We ran DFT (PBEsol) on Hg₃PSb (Pmm2, no. 25) and found that its mean atomic volume is 27 Å^3/atom. When ordered Mg₀.₅Zn₀.₅O (Cm, no. 8) (Cm order with 44% unlike pairs) is calculated with MACE-MPA-0 (machine-learned potential), the E_form is -2.2 eV/atom. When CaAl2Ge2 (P-3m1) (+1.6% uniaxial strain along [0001]) is calculated with PET-OMAD-S (machine-learned potential), the mean atomic volume is 21 Å^3/atom. Experiment gives unstrained CaAl2Ge2 (P-3m1) a volume of 21.68 Å³/atom (293 K, diffraction). When GeTi₂O₆ (C2, no. 5) is calculated with MS2, the mean atomic volume is 17 Å^3/atom. We ran DFT-LDA on a 2D slab of MoTe₂ (-0.5% biaxial strain in its plane) and found that its ionisation energy is 5.1 eV. When α-NiS (P6₃/mmc, no. 194) (-1% biaxial strain in the (0001) plane) is calculated with RPBE (remark: without LO-TO splitting), the highest phonon wavenumber at q = 0 (without LO–TO splitting) is 284 1/cm. In experiments on unstrained NiS (R3m), the highest zone-centre phonon is 370 cm⁻¹ (Raman). We ran DFT (PBE) on ordered W₀.₇₅Mo₀.₂₅ (C2/m, no. 12) (Immm order) and found that its average DOS within approximately ±0.4 eV of the Fermi level is 0.517 states/eV per atom. We ran r2SCAN meta-GGA on SiO2 (C2221) (-2% biaxial strain in the (001) plane) and found that its cell parameter a is 4.844 Å, its lattice parameter b is 8.668 Å, its lattice parameter c is 8.209 Å, its density is 2.316 g/cc, its average nearest-neighbor distance ⟨dNN⟩ is 1.607 Å and its shortest bond length from O to its first coordination sphere is 1.602 Å. Experiment gives SiO2 (C2221) a = 5.034, b = 8.755, c = 8.212 Å (diffraction, on the paper's own axes). Experiment gives unstrained SiO2 (α-tridymite, C2221) a density of 2.26 g/cm³. We ran GW (G0W0 from PBE) on hawleyite (CdS) and found that its computed lowest direct bandgap is 1.885 eV. In experiments on CdS (F-43m), the band gap is 2.4 eV (sphalerite). When Ni₃Zn₃GaSb (Amm2, no. 38) is calculated with PET-OMat-S (machine-learned potential), the E_form is -0.1 eV/atom. When ScPb₂TaO₆ (Pmm2, no. 25) is calculated with DFT (PBEsol), the mean atomic volume is 14 Å^3/atom. We ran SCAN on SnMgSi₂O₆ (C2/c, no. 15) (remark: doubtful: it includes the strain energy of another functional's geometry) and found that its E_form is -2.7 eV/atom. We ran rev-vdW-DF2 on SnWS₂Se₂ (P2/m, no. 10) and found that its shortest bond length from S to its first coordination sphere is 2.447 Å and its distance from sulfur to the furthest atom in its first coordination sphere is 2.690 Å. When H₁₂CrP₄Cl₂I (C2/m, no. 12) is calculated with DFT (PBEsol), the E_form is -0.3 eV/atom. When Ta₂O₅ (Cm, no. 8) (+0.75% shear strain between [001] and [010]) is calculated with DFT-LDA, the computed bandgap is 3.1 eV. When Ta2O5 (phase not stated) is measured, the band gap is 4.0 eV (n-type). We ran SevenNet-0 (machine-learned potential) on ordered Mg₀.₁₂₅Cd₀.₅Zn₀.₃₇₅O (Pm, no. 6) (+1.2% uniaxial strain along [001]) and found that its E(ε) − E(0) is 0.504 meV/atom and its σ (uniaxial, tension positive) is 0.937 GPa. When HfTi₂VO₈ (P4̄m2, no. 115) (+3.6% biaxial strain in the (001) plane) is calculated with vdW-DF2, the average DOS within approximately ±0.4 eV of the Fermi level is 0.280 states/eV per atom, the electron spin polarization in an energy window around EF is 88.94 % and the maximum site-projected spin moment is 0.915 μB. We ran LAK on ordered PtIrGe₀.₅Si₁.₅ (Pm, no. 6) and found that its computed bandgap is 0.0 eV. We ran DFT (PBEsol) on AlSb (F-43m) and found that its mean atomic volume is 29 Å^3/atom. Experiment gives it a volume of 28.86 Å³/atom (diffraction). When TaNb2 (Fmmm) (-2.4% biaxial strain in the (001) plane, other dimensions held) is calculated with DFT-LDA, the computed bandgap is 0.0 eV. We ran DFT-LDA on ordered Zr₀.₇₅Ti₀.₂₅N (Pmmm, no. 47) (-1.6% biaxial strain in the (010) plane) and found that its average DOS within approximately ±0.2 eV of the Fermi level is 0.364 states/eV per atom. We ran LAK on In₂BAlN₄ (I4̄, no. 82) and found that its hole effective mass (harmonic mean over directions) is 1.144 m₀. When SbGa₂AlN₄ (P3m1, no. 156) is calculated with PET-OMAD-S (machine-learned potential), the mean atomic volume is 13 Å^3/atom. When AgCu5Sn2 (Pm) (-0.75% uniaxial strain along [100]) is calculated with DFT-LDA, the mean atomic volume is 14 Å^3/atom.